At the PET-OMAD-S (machine-learned potential) level, HfTa$_{4}$C$_{5}$ (space group R-3m) (remark: without LO-TO splitting) shows a highest phonon wavenumber at q = 0 (without LO–TO splitting) of 689 cm-1.
According to PBEsol, PdPt3Ni4Si8 (space group Pm) (at 5 GPa) has a cell volume per atom of 13 Å³/atom.
According to EAM (force field), Co$_{5}$Ag$_{6}$Cu (space group P3m1) has a stiffness matrix element C44 of 39.42 GPa, a VRH Poisson's ratio of 0.352, a v$_{L}$ (polycrystal) of 4.532 km s⁻¹, a polycrystalline shear wave velocity of 2.167 km s⁻¹ and a Debye temperature from elastic wave velocities of 298.4 K.
According to PBEsol, InScO$_{3}$ (space group R32) (strained +0.75% in shear between [1-100] and [0001]) has an electron effective mass m* of 0.34 m0.
At the PBEsol level, a 2D form of In$_{3}$Se$_{2}$S (remark: doubtful) shows an electron affinity (EA) of 4.5 eV.
At the rev-vdW-DF2 level, tetragonal SnO ((001) in-plane biaxial strain of -1.5%) shows a density of electronic states g(E) within roughly 0.2 eV on either side of the Fermi level of 0.046 states/eV per atom.
According to PBEsol, ordered In$_{0.5}$Al$_{0.5}$P (space group P-4m2) (uniaxial [001] strain of -3%, laterally clamped) has a hole conductivity effective mass (directional harmonic mean) of 0.259 m0, a ΔE vs. the undeformed cell of 6.999 meV/atom and a stress along the uniaxial loading direction (positive for tension) of -3.282 GPa.
According to PBEsol, TiRu (space group P-6m2) has a cell volume per atom of 15 Å³/atom. Experimentally, TiRu (Pm-3m) has a volume of 14.42 Å³/atom (diffraction).
At the PBE level, LiGaAsCl (space group I2$_{1}$2$_{1}$2$_{1}$) shows a lattice parameter along the a axis of 5.960 Å, a unit cell dimension b of 6.014 Å, a c-axis lattice parameter of 10.53 Å, a crystal density of 3.290 g cm⁻³, an average nearest-neighbor distance of 2.423 Å and a shortest bond length from Ga to its first coordination sphere of 2.391 Å.
According to LDA, TaSnTe$_{4}$ (space group P2/m) has a density of states at the Fermi energy of 0.447 states/eV per atom.
At the PET-OMat-S (machine-learned potential) level, ordered Hf$_{0.25}$Zr$_{0.75}$O$_{2}$ (space group Pmm2) ((100) in-plane biaxial strain of +1.6%) shows a cell volume per atom of 12 Å³/atom.
At the PBE level, Tl3NbSe4 (space group I-43m) (on the lattice of Tl3VSe4) shows a minimum optical phonon frequency ω$_{min}$ at the Γ point (imaginary modes negative) of 30.72 cm-1, an orientationally averaged electronic relative permittivity ε$_{r}$,∞ of 8.251, a directionally averaged long-wavelength refractive index of 2.872 and a birefringence (n$_{e}$ − n$_{o}$) of 0.000.
At the LDA level, ScSbO$_{3}$ (space group R3m) (remark: doubtful: it includes the strain energy of another functional's geometry) shows a ΔE$_{f}$ of -2.6 eV atom⁻¹.
At the PBE level, PbGe$_{2}$Te$_{3}$ (space group P-3m1) ((0001) in-plane biaxial strain of +0.5%) shows a ΔE vs. the undeformed cell of 0.312 meV/atom and a direction-averaged in-plane stress σ$_{ip}$ (positive for tension) of 0.374 GPa.
According to r²SCAN, Ba3BPO7 (space group P63mc) (-0.75% uniaxial strain along [0001]) has a cell volume per atom of 16 Å³/atom.
According to PBE+D3(BJ), CuC2N2Te2 (space group C2/m) has a crystal density of 4.376 g cm⁻³, an average nearest-neighbor distance of 1.515 Å, a lattice parameter along the a axis of 11.48 Å, a unit cell dimension b of 3.383 Å, a c-axis lattice parameter of 7.251 Å and a conventional unit-cell parameter β of 92.10 °.